Simulation summary

LiCeSn [P6₃mc]
functional: r²SCAN
net moment: 0.09 μB per atom

MnPtZn₂ [Pmmn]
functional: r²SCAN
net moment: 0.00 μB per atom

V₂WTe₆ [C2/m]
functional: r²SCAN+rVV10
net moment: 0.00 μB per atom

Rb3OsO5 [Cmcm]
functional: r²SCAN
net moment: 0.00 μB per atom

CaHfNi₁₀ [Pmmm]
functional: r²SCAN
net moment: 0.33 μB per atom

Mn₅Sb₄ [I4/m]
functional: r²SCAN
net moment: 1.23 μB per atom

ZrMnP [Pnma]
functional: r²SCAN
net moment: 0.70 μB per atom
measured: saturation moment per atom 0.6 μB (orthorhombic TiNiSi-type, 2 K, magnetometry)

Li₂AgPdF₆ [P1]
functional: r²SCAN
net moment: 0.00 μB per atom